[r2SCAN] Sc5Sb4Te [No. 71]: mass per unit volume = 5.454 g/cm^3, mean nearest-neighbour distance = 2.921 Å, unit cell dimension a = 4.168 Å, lattice constant b = 5.886 Å, c-axis lattice parameter = 20.84 Å, Te-site bond length averaged over the 6 nearest neighbours = 2.992 Å
[PBEsol] Mn5Te4 [I4/m]: mass per unit volume = 7.886 g/cm^3, mean nearest-neighbour distance = 2.519 Å, unit cell dimension a = 9.232 Å, c-axis lattice parameter = 3.879 Å, average first-shell bond length around the Mn site = 2.579 Å
[PBEsol] HgZn4SSe4 [I-4m2]: mass per unit volume = 5.866 g/cm^3, mean nearest-neighbour distance = 2.434 Å, unit cell dimension a = 4.004 Å, c-axis lattice parameter = 28.61 Å, Hg-site bond length averaged over the 4 nearest neighbours = 2.634 Å
[r2SCAN] RbAuH2S2 [Pm]: mass per unit volume = 4.388 g/cm^3, mean nearest-neighbour distance = 1.806 Å, lattice constant b = 4.493 Å, c-axis lattice parameter = 6.437 Å, conventional-cell β = 103.0 °, Rb-site bond length averaged over the 12 nearest neighbours = 3.423 Å
[r2SCAN] CoNi5Mn2 [No. 156]: mass per unit volume = 8.329 g/cm^3, mean nearest-neighbour distance = 2.484 Å, unit cell dimension a = 2.575 Å, c-axis lattice parameter = 16.05 Å, Ni-site bond length averaged over the 12 nearest neighbours = 2.531 Å
[PBEsol] arsenic (As) [No. 221]: mass per unit volume = 6.385 g/cm^3, mean nearest-neighbour distance = 2.691 Å, unit cell dimension a = 2.691 Å, As-site bond length averaged over the 6 nearest neighbours = 2.691 Å [experiment: As (gray, rhombohedral, R-3m): density 5720 kg/m³ (293 K)]
[PBEsol] wurtzite MgTe [P63mc]: mass per unit volume = 3.775 g/cm^3, mean nearest-neighbour distance = 2.788 Å, unit cell dimension a = 4.562 Å, c-axis lattice parameter = 7.413 Å, Mg-site bond length averaged over the 4 nearest neighbours = 2.789 Å [experiment: density 3.85 g/cm³ (wurtzite), a = 4.54, c = 7.395 Å]
[PBEsol] Cu3Ta [No. 187]: mass per unit volume = 11.55 g/cm^3, mean nearest-neighbour distance = 2.560 Å, unit cell dimension a = 2.703 Å, c-axis lattice parameter = 8.441 Å, Cu-site bond length averaged over the 12 nearest neighbours = 2.646 Å
[r2SCAN] SrCa2CuSi2O8 [P-3m1]: mass per unit volume = 4.098 g/cm^3, mean nearest-neighbour distance = 1.804 Å, unit cell dimension a = 5.384 Å, c-axis lattice parameter = 6.707 Å, Sr-site bond length averaged over the 6 nearest neighbours = 2.648 Å
[r2SCAN] In5N2Sb3 [No. 44]: mass per unit volume = 6.816 g/cm^3, mean nearest-neighbour distance = 2.488 Å, unit cell dimension a = 3.328 Å, lattice constant b = 24.43 Å, c-axis lattice parameter = 5.798 Å, Sb-site bond length averaged over the 4 nearest neighbours = 3.073 Å
[rev-vdW-DF2] V2MnS4Se2 [P3m1]: mass per unit volume = 4.537 g/cm^3, mean nearest-neighbour distance = 2.368 Å, unit cell dimension a = 3.178 Å, c-axis lattice parameter = 18.54 Å, Mn-site bond length averaged over the 6 nearest neighbours = 2.397 Å
[r2SCAN] GaCdPt4Y2 [No. 164]: mass per unit volume = 12.19 g/cm^3, mean nearest-neighbour distance = 2.754 Å, unit cell dimension a = 4.457 Å, c-axis lattice parameter = 9.030 Å, Cd-site bond length averaged over the 6 nearest neighbours = 2.720 Å
[r2SCAN] RhPdBaGe2 [No. 22], I-4m2 order: mass per unit volume = 7.429 g/cm^3, mean nearest-neighbour distance = 2.658 Å
[r2SCAN] AgAu4Pd [No. 216]: mass per unit volume = 14.97 g/cm^3, mean nearest-neighbour distance = 2.854 Å, unit cell dimension a = 7.633 Å, Au-site bond length averaged over the 6 nearest neighbours = 2.699 Å
[r2SCAN] AlPtV [No. 194]: mass per unit volume = 10.16 g/cm^3, mean nearest-neighbour distance = 2.582 Å, unit cell dimension a = 4.354 Å, c-axis lattice parameter = 5.438 Å, V-site bond length averaged over the 14 nearest neighbours = 2.838 Å
[PBEsol] Sn4Ag4EuSr [No. 99]: mass per unit volume = 7.844 g/cm^3, mean nearest-neighbour distance = 2.864 Å, unit cell dimension a = 4.548 Å, c-axis lattice parameter = 11.73 Å, average first-shell bond length around the Ag site = 2.769 Å
[r2SCAN] CdLi5Y4La2 [No. 139]: mass per unit volume = 3.967 g/cm^3, mean nearest-neighbour distance = 3.262 Å, unit cell dimension a = 5.290 Å, c-axis lattice parameter = 23.35 Å, Cd-site bond length averaged over the 8 nearest neighbours = 3.229 Å
[PBEsol] Cr7CaO12 [No. 204]: mass per unit volume = 5.109 g/cm^3, mean nearest-neighbour distance = 1.959 Å, unit cell dimension a = 7.290 Å, average first-shell bond length around the Cr site = 1.932 Å
[r2SCAN] Rh2CoRuAl4 [R-3m]: mass per unit volume = 7.714 g/cm^3, mean nearest-neighbour distance = 2.512 Å, unit cell dimension a = 4.161 Å, c-axis lattice parameter = 20.40 Å, Ru-site bond length averaged over the 14 nearest neighbours = 2.735 Å
[r2SCAN] InAgIrMg [No. 215]: mass per unit volume = 10.67 g/cm^3, mean nearest-neighbour distance = 2.758 Å, unit cell dimension a = 6.490 Å
[HSE06] Sc2BaTe4O12 [No. 2]: mass per unit volume = 4.717 g/cm^3, mean nearest-neighbour distance = 1.921 Å, unit cell dimension a = 5.602 Å, lattice constant b = 7.309 Å, c-axis lattice parameter = 8.025 Å, Te-site bond length averaged over the 3 nearest neighbours = 1.858 Å
[r2SCAN] Al3MgSr2 [No. 8]: mass per unit volume = 2.888 g/cm^3, mean nearest-neighbour distance = 2.966 Å, unit cell dimension a = 11.50 Å, lattice constant b = 4.833 Å, c-axis lattice parameter = 8.002 Å, conventional-cell β = 133.5 °
[r2SCAN] InIr2B [No. 63]: mass per unit volume = 15.32 g/cm^3, mean nearest-neighbour distance = 2.363 Å, unit cell dimension a = 2.919 Å, lattice constant b = 13.12 Å, c-axis lattice parameter = 5.773 Å, In-site bond length averaged over the 13 nearest neighbours = 2.906 Å
[r²SCAN+D3(BJ)] C8H7SbSe2 [No. 4]: mass per unit volume = 2.551 g/cm^3, mean nearest-neighbour distance = 1.268 Å, unit cell dimension a = 4.524 Å, lattice constant b = 8.743 Å, c-axis lattice parameter = 12.73 Å, conventional-cell β = 98.17 °
[r²SCAN+D3(BJ)] PdPt3S8 [No. 166]: mass per unit volume = 6.695 g/cm^3, mean nearest-neighbour distance = 2.383 Å, unit cell dimension a = 7.044 Å, c-axis lattice parameter = 16.42 Å, S-site bond length averaged over the 3 nearest neighbours = 2.384 Å
[r2SCAN] PtPdZr10 [No. 12]: mass per unit volume = 7.866 g/cm^3, mean nearest-neighbour distance = 2.930 Å, unit cell dimension a = 9.694 Å, lattice constant b = 7.040 Å, c-axis lattice parameter = 7.888 Å, conventional-cell β = 107.9 °
[r2SCAN] PtTiIr2Ca4N4 [No. 69]: mass per unit volume = 7.155 g/cm^3, mean nearest-neighbour distance = 2.101 Å, unit cell dimension a = 7.422 Å, lattice constant b = 7.905 Å, c-axis lattice parameter = 13.35 Å, Ti-site bond length averaged over the 2 nearest neighbours = 1.899 Å
[r2SCAN] PdNiSn2 [P4mm]: mass per unit volume = 9.300 g/cm^3, mean nearest-neighbour distance = 2.631 Å, unit cell dimension a = 3.660 Å, c-axis lattice parameter = 5.365 Å, Sn-site bond length averaged over the 10 nearest neighbours = 2.906 Å
[PBEsol] Cu5Mo [No. 65]: mass per unit volume = 9.401 g/cm^3, mean nearest-neighbour distance = 2.491 Å, unit cell dimension a = 4.228 Å, lattice constant b = 8.160 Å, c-axis lattice parameter = 4.235 Å, Cu-site bond length averaged over the 12 nearest neighbours = 2.628 Å
[PBEsol] GaSn3N [No. 63]: mass per unit volume = 7.210 g/cm^3, mean nearest-neighbour distance = 2.525 Å, unit cell dimension a = 3.244 Å, lattice constant b = 12.56 Å, c-axis lattice parameter = 9.948 Å, Sn-site bond length averaged over the 2 nearest neighbours = 2.409 Å
[HSE06] KCs2HTe2O8 [No. 12]: mass per unit volume = 3.877 g/cm^3, mean nearest-neighbour distance = 1.921 Å, unit cell dimension a = 11.58 Å, lattice constant b = 6.461 Å, c-axis lattice parameter = 8.926 Å, conventional-cell β = 117.9 °
[r2SCAN] Pd4RuTa [No. 216]: mass per unit volume = 12.57 g/cm^3, mean nearest-neighbour distance = 2.691 Å, unit cell dimension a = 7.204 Å, Pd-site bond length averaged over the 6 nearest neighbours = 2.547 Å